When a (001) film of RuFeIr3 (about 10 Å thick (on the ordered crystal's own axes)) is calculated with PBEsol+DMFT, the computed band gap is 0.00 eV.
We ran DFT (PBEsol) on the (100) surface of rutile GeO2 [P4_2/mnm, #136] (8.9 Å thin film) and found that its computed band gap is 2.22 eV. In the lab, bulk GeO2 (rutile, P42/mnm) shows a band gap of 4.68 eV (10 K, optical absorption).
We ran HSE06 hybrid DFT on the (110) surface of Ba2ZnIn [Fm-3m, #225] (5.8 Å thin film) and found that its computed band gap is 0.00 eV.
We ran r2SCAN meta-GGA on the (100) surface of RhCu3 [I4/mmm] (7.3 Å film) and found that its computed band gap is 0.00 eV.
When SrLa2Ag [P4mm, #99] is calculated with HSE03, the computed band gap is 0.00 eV.
We ran HSE06 hybrid DFT on the (10-10) surface of Fe3As [P6_3/mmc, #194] (4.3 Å thin film) and found that its computed band gap is 0.00 eV.
When the (110) surface of Rh5Ni [P4/mmm, #123] (5.7 Å thin film) is calculated with vdW-DF2, the computed band gap is 0.00 eV.
When the (10-11) surface of Ag4Sn2Se5 [R-3m] (7.2 Å film) is calculated with BLYP, the computed band gap is 0.00 eV.
When Li4Mg4Bi3As [P-43m] is calculated with evGW0@r2SCAN, the computed band gap is 1.39 eV.
We ran DFT (PBEsol) on Mg3Y4Bi [R-3m] and found that its computed band gap is 0.00 eV.
When a sheet of ZrTiI4 [Cm, #8] (1L) is calculated with HSE06+D3, the computed band gap is 0.55 eV.
When the (111) surface of Ni2As [Fm-3m, #225] (9.3 Å thin film) is calculated with HSEsol, the computed band gap is 0.00 eV.
When the (100) surface of FeRh2Co [I-4m2, #119] (5.5 Å thin film) is calculated with HSE06 hybrid DFT, the computed band gap is 0.00 eV.
We ran r2SCAN+rVV10 on the (010) surface of SnSi3 [Imm2] (19.8 Å film, hydrogen-capped) and found that its computed band gap is 0.43 eV.
When Sc2Zr3C4 [C2/m] is calculated with HSE06 hybrid DFT, the computed band gap is 0.00 eV.
We ran HSE12s+SOC on the (100) surface of Cs2ZnSnTe4 [I-42m] (4.5 Å film) and found that its computed band gap is 2.17 eV.
When the (10-10) surface of CrNi5 [P-62m] (14.7 Å film) is calculated with DFT-LDA, the computed band gap is 0.00 eV.
We ran DFT (PBEsol) on the (11-20) surface of CsRhSe2 [R3m, #160] (5.8 Å thin film) and found that its computed band gap is 0.21 eV.
When the (10-11) surface of Ba2N [R-3m] (13.4 Å film) is calculated with HSE06 hybrid DFT, the computed band gap is 0.00 eV. In experiments on bulk Ba2N (R-3m), the band gap is 0 eV (metallic, no gap).
When Mg3S2Te [Cm, #8] is calculated with mBJ, the computed band gap is 3.40 eV.
We ran HSE06 hybrid DFT on Zr2ZnN [R-3m, #166] and found that its computed band gap is 0.00 eV.
When the (10-10) surface of Mg3NiIn3Ge2 [P-62m] (18.8 Å film) is calculated with OFR2, the computed band gap is 0.00 eV.
We ran HSE06+D3(BJ) on a sheet of ScTe3 [Cmcm, #63] (2 layers thick) and found that its computed band gap is 0.00 eV.
When the (110) surface of Ti2NbIn [P4/mmm, #123] (7.1 Å thin film) is calculated with HSE06 hybrid DFT, the computed band gap is 0.00 eV.
When the (010) surface of In5As2Sb3 [Cm, #8] (9.0 Å thin film) is calculated with HSE12, the computed band gap is 1.54 eV. In experiments on bulk InAs0.4Sb0.6 (alloy, F-43m), the optical gap is 0.1 eV (298 K, approximate composition of gap minimum; may be raised by Moss-Burstein shift, optical absorption).
When the (100) surface of Ca2Pd3Sb2 [C2/m, #12] (9.9 Å thin film) is calculated with HSE06 hybrid DFT, the computed band gap is 0.00 eV.
We ran mTASK on Sb2OS2 [Cmc2_1, #36] and found that its computed band gap is 1.09 eV.
When the (100) surface of Ba3Pt7Ga2 [C2/m] (9.2 Å film) is calculated with HSE06 hybrid DFT, the computed band gap is 0.00 eV.
We ran HSE06 hybrid DFT on MgAl2SeS3 [Cm, #8] and found that its computed band gap is 3.56 eV.
We ran HSE12 on the (001) surface of cubic ZnO2 (4.9 Å thin film) and found that its computed band gap is 4.48 eV. In the lab, ZnO2 (Pa-3) shows a band gap of 4.5 eV (nanostructure, optical measurement).
When the (11-20) surface of Zr2Ti2CN3 [R3m] (7.8 Å film) is calculated with WC, the computed band gap is 0.00 eV.
We ran HSE06 hybrid DFT on Ca2Rh2SnSiN2 [P2_1/m, #11] and found that its computed band gap is 0.00 eV.